- bcc vanadium: GGA-PBEsol density of states N(E) averaged over approximately E$_{F}$ ± 0.2 eV 1.708 states/eV per atom, average electron speed at the Fermi level 4.102 10⁵ m/s, Drude ħω_p (rms average over x, y and z) 8.424 eV, directionally averaged resistivity–mean free path product 3.374 10⁻¹⁶ Ω m² [experimental value: plasma energy 4.9 eV (295 K, Drude fit)]
- YP (yttrium phosphide) (space group Fm$\bar{3}$m, No. 225): GGA-PBEsol ν$_{H}$ 0.224, v$_{L}$ (polycrystal) 6.205 km s⁻¹, isotropic aggregate V$_{S}$ 3.700 km s⁻¹, Debye temperature from elastic constants 435.3 K